Computed values

Task: estimate the DFT (r2SCAN) result for SrPdO3 (#12) (on the lattice of BaPdO3).
Answer: calculated band gap 1.67 eV

Task: estimate the SCAN+rVV10 result for fcc Pt.
Answer: volume 14.7 Å³/atom
As measured, Pt (Fm-3m) has a volume of 15.09 Å³/atom (diffraction).

Q: What does hybrid DFT (HSE06) give for ThCdNAs (R-3m)?
A: The volume is 20.8 Å³/atom.

Task: estimate the MACE-MPA-0 (machine-learned potential) result for Cs2Ag2SeTe (#187) (on the lattice of Rb2Ag2SeTe) (remark: without LO-TO splitting).
Answer: top optical phonon 159 cm-1

Q: What does PET-OMAD-S (machine-learned potential) give for Ag2ZnGeTe4 (I-4)?
A: The shear modulus (Hill average) is 16.39 GPa, the Young's modulus (Hill average) is 44.01 GPa, the elastic constant C11 is 61.39 GPa, the elastic constant C12 is 40.30 GPa, the elastic constant C13 is 39.82 GPa and the elastic constant C33 is 57.68 GPa.

Q: What does DFT (r2SCAN) give for Al3BP4 (#115)?
A: The volume is 18.2 Å³/atom.

Task: estimate the DFT (PBEsol) result for CsTiO6Cl (#149) (+1.2% biaxial strain in the (0001) plane).
Answer: volume 15.5 Å³/atom

Task: estimate the DFT (r2SCAN) result for PbSnSTe (C2/m).
Answer: energy of formation -0.44 eV/atom